First-principles data

| Crystal | Space group | System | lab value | Theory | Remark | Result |
|---|---|---|---|---|---|---|
| In3AlP4 | P-42m, No. 111 | Se-on-P substitution (SeP), 6.25% Se-doped, under -2.4% (001) epitaxial strain | - | PBEsol | - | lattice constant a 5.655 Å; lattice parameter c 5.963 Å; mean dopant-site bond length (CN = 4) 2.650 Å; ΔV/V (per-atom volumes) 1.134 % |
| HfZrNbTe6 | Cm, No. 8 | - | - | PBE+D3(BJ) | - | E_form -0.69 eV/atom |
| Al4Sb3N | P-43m, No. 215 | - | - | LDA | doubtful | DOS within ~0.4 eV of EF 0.322 states/eV per atom |
| Ge2N2O | Cmc2_1, No. 36 | - | a = 9.312, b = 5.755, c = 5.105 Å (time-of-flight neutron diffraction, on the paper's own axes) | PBE | - | lattice constant a 9.459 Å; b-axis length 5.849 Å; lattice parameter c 5.193 Å; crystal density 4.375 g/cm3; avg. NN distance rNN 1.816 Å; minimum distance between any two atoms 1.793 Å |
| Mg4ZnCdO6 | Cm | - | - | LAK | doubtful | hole effective mass (harmonic mean over directions) 1.506 m₀ |
| MgTe(110) | F-43m, No. 216 | slab thickness = 9.2 Å | bulk MgTe (F-43m): band gap = 3.6 eV | PBE | - | computed E_gap 2.57 eV |
| YSi2 | P6/mmm, No. 191 | - | - | PBEsol | - | DOS within ~0.2 eV of EF 0.618 states/eV per atom |
| MgZnBr4 | P2/m | sheet, 2 layers | - | PBE+D3(BJ) | doubtful | hole effective mass (harmonic mean over directions) 0.915 m₀ |
| 1T-HfSe2 | P-3m1, No. 164 | - | - | PET-OMat-S+D3(BJ) (machine-learned potential) | - | elastic tensor component C44 17.07 GPa; Poisson's ratio (Hill) 0.207 |
| Sb4S3SeTe2 | - | neutral Te-on-Sb antisite (site 1 of 4) in a sheet, 20-atom cell, from the pure elements | - | MACE-MPA-0 (machine-learned potential) | - | defect formation energy 0.78 eV |
| Ga3AlN3P | Cm | (010) surface, 6.7 Å film | - | r2SCAN | - | surface energy σ 0.92 J m-2 |
| rutile TiO2(100) | - | slab thickness = 9.2 Å | bulk TiO2 (rutile, P42/mnm): smallest direct gap = 3.2 eV | HSE06 | - | computed lowest direct bandgap 3.968 eV |
| fluorite-type NiSi2(110) | - | slab thickness = 3.8 Å | - | PBE | - | surface energy σ 1.20 J m-2 |
| Gd2O2Se(11-20) | P-3m1, No. 164 | slab thickness = 5.8 Å | Gd2O2Se (P-3m1): optical gap = 3.6 eV (roughly, at an unstated temperature, on a powder) | PBEsol | - | computed E_gap 1.34 eV |
| W | - | (110) surface slab, thickness ~13 Å, Ag replacing the outermost W atoms | - | r2SCAN | - | DOS within ~0.2 eV of EF 0.596 states/eV per atom |
| Al2Cu | P-3m1 | (10-10) surface, 4.9 Å film | - | PBEsol | - | work function φ 4.36 eV |
| Mn2FeCoPd2Ni10 | I4/mmm, No. 139 | - | - | PBE | doubtful: it includes the strain energy of another functional's geometry | E_form -0.07 eV/atom |
| WTiC2 | - | (11-20) film, about 8 Å thick ({110} on the underlying cubic axes) | - | PBE | - | computed E_gap 0.00 eV |
| LiSbS2 | P2_1/m, No. 11 | - | - | PBE | - | B0 25 GPa |
| MgCdZnS2O | Cmc2_1, No. 36 | - | - | PBE | - | volume per atom 19.0 Å^3/atom |
| SnSi3O8 | C2, No. 5 | - | - | PBEsol | doubtful | hole effective mass (harmonic mean over directions) 4.048 m₀ |
| HfGeTe4(110) | Cmc2_1, No. 36 | slab thickness = 3.8 Å | - | PBE0@PBE | - | computed lowest direct bandgap 2.806 eV |
| L12 LaSn3 | Pm-3m, No. 221 | As-on-Sn substitution (AsSn), 1 in every 24 substituted | - | PET-OMat-S (machine-learned potential) | - | ΔE_sub -0.02 eV |
| Cu2ZnSnS4 | I-4 | neutral Cu-on-Zn antisite, 32-atom cell | - | r2SCAN | - | average outward displacement of the defect's nearest neighbors -0.043 Å; maximum displacement of a host atom from its unrelaxed position 0.047 Å |
| zinc-blende CdTe | F-43m, No. 216 | - | band gap = 1.45 eV (298 K) | GLLB-SC | - | computed E_gap 1.23 eV |
| SrB4S7 | Pmn2_1, No. 31 | K-on-Sr substitution (KSr), 1 in every 4 substituted | - | PBEsol+D3 | doubtful | net magnetic moment of the simulation cell (spin only) 0.405 μ_B; maximum spin magnetic moment on a single atom 0.097 μ_B |
| Ga2Al2SiO8 | Cm, No. 8 | N-on-O substitution (NO) (next to 2 Al and 1 Si), N doping level: 12.5% | - | PBEsol | - | net magnetic moment of the simulation cell (spin only) 1 μ_B; maximum spin magnetic moment on a single atom 0.527 μ_B |
| Ga6AsP2Sb3(10-10) | P31m, No. 157 | slab thickness = 12.5 Å | - | PBE | - | computed E_gap 0.58 eV |
| ScAlN2 | Pmn2_1, No. 31 | neutral vacant N site (VN) (next to 3 Al and 1 Sc), 32-atom supercell | - | HSE06 | - | computed maximum gap around the Fermi energy 1.279 eV; computed energy gap between occupied and unoccupied states 0.724 eV; net magnetic moment of the simulation cell (spin only) 1 μ_B; maximum spin magnetic moment on a single atom 0.110 μ_B |
| TaAl12(001) | Im-3, No. 204 | slab thickness = 11.5 Å | - | r2SCAN | - | computed E_gap 0.00 eV |
| K4AgAuSb2 | C2/m, No. 12 | - | - | HSE06 | doubtful: it includes the strain energy of another functional's geometry | mixing enthalpy with respect to Cmcm K2AuSb and Cmcm K2AgSb -0.326 meV atom⁻¹ |
| Sn2GeC | P-4m2, No. 115 | - | - | PET-OMAD-S (machine-learned potential) | - | mixing enthalpy with respect to F-43m SnC and F-43m SnGe 192.3 meV atom⁻¹ |